DFT results

* ZnWN2 (zinc tungsten nitride) (P6_3mc, hexagonal): DFT-HSE06 calculated band gap 0.62 eV
* TiSi2-type Al2Ru: DFT-r2SCAN energy of formation -0.77 eV/atom
* Rb3BiO3 (rubidium bismuth oxide) (P2_13, cubic): DFT-HSE06 calculated least direct gap 4.25 eV, calculated band gap with spin-orbit coupling 4.17 eV, density 4.87 g/cm³, energy above competing phases -101 meV/atom
* GaO4P (P2/c, monoclinic): a search for surface states (r2SCAN) calculated part of the gap that surface states fill 0.44 eV, calculated reach of filled surface states into the gap 0.05 eV, calculated reach of empty surface states into the gap 0.38 eV
* N2TeZr2 (P6_3/mmc, hexagonal): r2SCAN+rVV10 net moment 0.00 μB/atom
* LiAlC (lithium aluminum carbide) (P6_3mc, hexagonal): DFT-r2SCAN density 2.59 g/cm³, energy above competing phases 170 meV/atom, cohesive energy 4.32 eV/atom
* AgF2 (silver fluoride) (Cmc2_1, orthorhombic): DFT-r2SCAN (remark: the magnetic order is undecided) net moment 0.33 μB/atom
* alpha-BW(112) slab (I4_1/amd, tetragonal): DFT-r2SCAN (remark: on (112), N next to W, H to B and W) barrier to splitting gaseous NH3 in r2SCAN 0.35 eV, barrier to splitting adsorbed NH3 in r2SCAN 1.66 eV, transition-state energy for splitting NH3 in r2SCAN 0.35 eV, energy of NH3's fragments side by side in r2SCAN -0.23 eV
* HgCd6Te7 (R3): r2SCAN+rVV10 calculated band gap 0.92 eV
* Ni-Pd-Ag compound Ni3Pd2Ag (P-1, triclinic): DFT-r2SCAN energy of formation 0.04 eV/atom
* TlAcW2O8 (thallium actinium tungsten oxide) (I-4, tetragonal): DFT-r2SCAN density 7.93 g/cm³, energy above competing phases 18 meV/atom, cohesive energy 6.24 eV/atom
* AsBi3Sr8Te2 (C2, monoclinic): r2SCAN+rVV10 density 5.61 g/cm³, energy above competing phases 2 meV/atom, cohesive energy 3.67 eV/atom
* epsilon-Fe3Ge: DFT-r2SCAN net moment 1.91 μB/atom; vs measured: saturation moment per atom = 1.637 μB (hexagonal DO19, 5 K, VSM magnetometry)
* Ni9Pt4SiTe25 (P3), (0001) surface: the study of adsorption in HSE06+D4 (starting from r2SCAN's structures) adsorption energy of H by HSE06+D4 -0.64 eV, adsorption energy of S by HSE06+D4 -0.70 eV, adsorption energy of H less that of S by HSE06+D4 0.06 eV
* B2HfO6Sr (R-3c, rhombohedral): r2SCAN+rVV10 bulk modulus 117 GPa
* Sm2BiSb (samarium bismuth antimonide) (P-6m2, hexagonal), ISPIN = 1: DFT-r2SCAN volume 32.8 Å³/atom
* K5AgO2S (P4/mmm): r2SCAN+rVV10 bulk modulus 29 GPa
* Fe-Ni-Pt compound FeNi6Pt2 (C2/m, monoclinic): DFT-r2SCAN largest atomic moment 3.23 μB, magnetisation 0.91 T, size of the spin polarisation at Fermi level 64 %, lead of parallel spins over the best other order 31 meV per magnetic atom
* Na3Pr2YO6 (C2/m): DFT-HSE06 (remark: 4f levels left out) calculated least direct gap 5.66 eV
* ordered MoSe0.5S1.5 (Pnma, orthorhombic): DFT-r2SCAN calculated band gap 1.14 eV; vs measured: MoSe0.5S1.5 (alloy, P63/mmc): optical gap = 1.79 eV (1 layer, photoluminescence)
* Sc-Ru-Pd compound Sc2RuPd (Pmma, orthorhombic): DFT-r2SCAN bulk modulus 137 GPa
* Ta-Ir-Pt-Sn compound Ta6Ir2Pt5Sn7 (C2, monoclinic): DFT-r2SCAN volume 21.0 Å³/atom
* Sr2Pd3H9 (strontium palladium hydride) (P4/mmm, tetragonal): DFT-r2SCAN shear modulus 36 GPa, Young's modulus 95 GPa
* BiKO6Te (P312, trigonal): the study of doping limits (r2SCAN, against HSE06's band edges) p-type doping limit above the valence-band top 2.53 eV
* NaCdAlF6 (P6322): r2SCAN+rVV10 energy of formation -3.23 eV/atom
* 2H beta-GaSe: vdW-DF-cx net moment 0.00 μB/atom
* Ge3Na3O14Si2Ta(11-1) slab (P1, triclinic): DFT-r2SCAN surface energy 1.14 J/m2
* Ti5O4 (I4/m), (130) surface: DFT-r2SCAN surface energy 1.28 J/m2
* NiAs-type IrSn (P63/mmc), (11-20) surface: DFT-r2SCAN surface energy 1.59 J/m2
* Th-Ga compound ThGa3 (P6_3/mmc, hexagonal), (10-10) slab: DFT-r2SCAN work function 3.02 eV
* As2In5P2Sb (C2, monoclinic): the study of doping limits (r2SCAN+rVV10, against HSE06's band edges) p-type doping limit above the valence-band top -0.47 eV, n-type doping limit below the conduction-band bottom -0.93 eV
* PdSi (palladium silicide) (P2_13, cubic): DFT-r2SCAN density 7.88 g/cm³, cohesive energy 4.68 eV/atom, states at Fermi level 0.213 per eV per atom; vs measured: PdSi (MnP type, Pnma): density = 7.62 g/cm³ (X-ray density)